Computed values

| Compound | Symmetry | System | Functional | Result | experiment |
|---|---|---|---|---|---|
| phosphorus pentasulfide | P-1 | (12-2)-oriented surface | r2SCAN+D4 | surface energy 0.1 J/m2 | - |
| RhSbAs | P21/c | - | r2SCAN+rVV10 | net magnetic moment 0.0 μB/atom | - |
| Li3Al2 | R-3m | - | DFT-r2SCAN | mean linear thermal expansion at 300 K in the full quasi-harmonic approximation by r2SCAN 27.9 10⁻⁶/K; share of the positive part of the expansion at 300 K that modes with a negative Grüneisen parameter cancel, by r2SCAN 0.00 %; lowest thermal expansion in any direction at 300 K by r2SCAN 21.5 10⁻⁶/K; highest thermal expansion in any direction at 300 K by r2SCAN 33.2 10⁻⁶/K | - |
| ThCrB4 | Pbam | - | DFT-r2SCAN | net magnetic moment 0.0 μB/atom | - |
| CuCdGaS3 | Cm | - | HSE06, with r2SCAN's spin-orbit correction | theoretical band gap in the cell 1.46 eV | - |
| Sr3CaTi4O12 | C2 | - | DFT-r2SCAN | theoretical band gap 2.5 eV | - |
| Mg2SeS | R-3m | - | AFQMC on cohesion (against r2SCAN) | correction by AFQMC to the cohesive energy 0.03 eV per atom | - |
| TmPt2B | P6222 | - | DFT-r2SCAN | density 14.90 g/cm³; energy above competing phases -72 meV/atom; states at Fermi level 0.19 per eV per atom | - |
| trimanganese silicide | I4/mmm | - | DFT-r2SCAN | largest atomic moment 3.33 μB; magnetisation 0.26 T; size of the spin polarisation at Fermi level 77 %; lead of parallel spins over the best other order -159 meV per magnetic atom | Mn3Si (D0_3, Fm-3m): ordered moment 0.19 μB (for Mn, 4.2 K, B/D sites) |
| ZnMnTi2O6 | R3 | - | DFT (HSE06) | band gap of the HSE06 run from which G0W0 starts 3.46 eV | - |
| Sr2(O2)F2 | C2/m | - | DFT-HSE06 | theoretical least direct gap 5.34 eV | - |
| La12Co6Al | Im-3 | - | DFT-r2SCAN | formation energy 0.0 eV/atom | - |
| Y4Si3 | I-43d | - | DFT-r2SCAN | density 4.30 g/cm³; energy above competing phases 6 meV/atom; cohesive energy 5.18 eV/atom; states at Fermi level 0.07 per eV per atom | - |
| MgB2C2 | Cmce | - | DFT-r2SCAN | density 2.44 g/cm³; energy above competing phases -117 meV/atom; cohesive energy 6.09 eV/atom | - |
| RaSbO2Cl | Cmcm | - | DFT-HSE06 | theoretical band gap 3.8 eV | - |
| zincblende zinc selenide | - | - | DFT-r2SCAN | volume 23 Å³/atom | volume 22.76 Å³/atom (diffraction) |
| Li2BeSiS4 | I-4 | - | DFT-r2SCAN | net magnetic moment 0.0 μB/atom | - |
| germanium disulfide | Ibam | - | rev-vdW-DF2 | binding energy of chains 112 meV/Å; free chain's energy above the lowest solid 153.2 meV/Å | - |
| TaCo2Ni | R-3m | - | DFT-r2SCAN | volume 12 Å³/atom | - |
| orthorhombic dicalcium germanide | - | - | DFT-HSE06 | theoretical least direct gap 0.74 eV | - |
| La3Au3Bi4 | I-43d | - | r2SCAN with spin-orbit coupling | band gap with spin-orbit coupling in r2SCAN 0.33 eV | - |
| Si2BP | R3m | - | DFT-HSE06 | theoretical least direct gap 1.42 eV | - |
| ZrSe5 | Cmcm | - | rev-vdW-DF2 | density 5.13 g/cm³; energy above competing phases 20 meV/atom; states at Fermi level 0.01 per eV per atom | - |
| Co3Pt | Pm-3m | (110)-oriented surface | DFT-r2SCAN | surface energy 2.4 J/m2 | - |